NaH2As3O9 [P-1], +0.5% biaxial strain in the (001) plane by SevenNet-l3i5+D3(BJ) (machine-learned potential) → volume 11.8 Å³ per atom [measured: unstrained NaH2As3O9 (P-1): volume 11.56 Å³/atom (diffraction)]
Ag4Cu3Al [Pmm2], +2% biaxial strain in the (100) plane by r²SCAN → longest distance from Ag to its first shell of neighbours 2.892 Å, strain normal to the (100) plane -1.963 %
ordered Ge0.5Si2.5N4 [Pm, monoclinic], ε_biax = -2.4% in the (001) plane by GGA-PBE → lattice constant a 7.530 Å, lattice constant b 2.884 Å, lattice constant c 7.800 Å, density 3.637 g/cm³, mean distance to the nearest neighbour 1.734 Å, shortest distance from Ge to its first shell of neighbours 1.799 Å
Ca2MnGe2O8 [P4bm, tetragonal] by PBE+U → largest spin moment on one atom 2.860 μB
Ga3AlN4 [P3m1], -1.6% uniaxial strain along [0001] by GW (G₀W₀@PBEsol) → theoretical smallest direct gap 3.708 eV [measured: Ga3AlN4 (alloy, P63mc): band gap 3.95 eV (film, 106 nm, 300 K, spectroscopic ellipsometry)]
ordered PdSi0.25Ge0.75 [Pm, monoclinic] by PET-OMat-S (machine-learned potential) → shear modulus (Hill average) 44.32 GPa, Young's modulus (Hill average) 119.1 GPa
molybdenum diselenide, ultrathin sheet by r²SCAN → electron affinity 4.07 eV
cubic MgPb2TeO6, ε_biax = +1% in the (001) plane by GGA-PBE → energy relative to the unstrained cell 1.467 meV/atom, mean in-plane stress, positive in tension 1.972 GPa
W2Mo2S5Se3, ultrathin sheet, +3.6% in-plane uniaxial strain perpendicular to the shortest lattice vector, other dimensions fixed by r²SCAN (remark: doubtful) → ionization potential 5.41 eV
ScAlBN3 [P-3m1, trigonal] by r²SCAN → lattice constant a 3.524 Å, lattice constant c 11.52 Å, density 3.344 g/cm³, mean distance to the nearest neighbour 1.749 Å
CaSn2ZnO4 [P4mm] by r2SCAN+rVV10 → mean electron effective mass 0.70 electron masses
Zn2HgTe3 [Imm2] by HSE06@PBE → theoretical band gap 1.03 eV
TiTaSe2Te2 [Pm, monoclinic] by MACE-MPA-0 (machine-learned potential) → shear modulus (Hill average) 14.05 GPa, Young's modulus (Hill average) 33.96 GPa, Poisson's ratio (Hill average) 0.209, longitudinal speed of sound in a polycrystal 2.433 km/s, transverse speed of sound in a polycrystal 1.476 km/s, elastic Debye temperature 160.8 K
CdZn5O6 [P3m1, trigonal] by SevenNet-l3i5 (machine-learned potential) → formation energy -1.34 eV per atom
Mg3SSeTe [P3m1] by PET-OMat-S+D3(BJ) (machine-learned potential) → shear modulus (Hill average) 12.83 GPa, Young's modulus (Hill average) 35.22 GPa, elastic constant C11 65.35 GPa, elastic constant C12 39.00 GPa, elastic constant C13 35.14 GPa, elastic constant C33 65.58 GPa
Pd3AuBiSn [P3m1, trigonal] by MACE-MPA-0 (machine-learned potential) → elastic constant C44 8.92 GPa, Poisson's ratio (Hill average) 0.450, longitudinal speed of sound in a polycrystal 2.950 km/s, transverse speed of sound in a polycrystal 0.890 km/s, elastic Debye temperature 113.4 K